How well do first-principles methods describe Cs2NaVCl6 (Fm-3m)?

Volume
- calculated, r2SCAN: 27.56 Å³/atom
- calculated, r2SCAN+U+rVV10: 26.99 Å³/atom
- calculated, LDA: 24.85 Å³/atom
- calculated, PET-OMat-S (machine-learned potential): 28.85 Å³/atom
- calculated, r2SCAN+rVV10: 26.92 Å³/atom
- calculated, PBEsol: 26.75 Å³/atom
- lab: 27.72 Å³/atom (296 K, diffraction)

Lattice constant a
- calculated, r2SCAN: 10.33 Å
- lab: 10.35 Å

Band gap
- calculated, r2SCAN+U+rVV10: 1.51 eV
- calculated, PBEsol: 0.00 eV
- calculated, LDA: 0.00 eV
- calculated, r2SCAN: 0.00 eV
- calculated, r2SCAN+rVV10: 0.85 eV
- calculated, HSE06: 2.96 eV
- lab: 2.64 eV (optical absorption)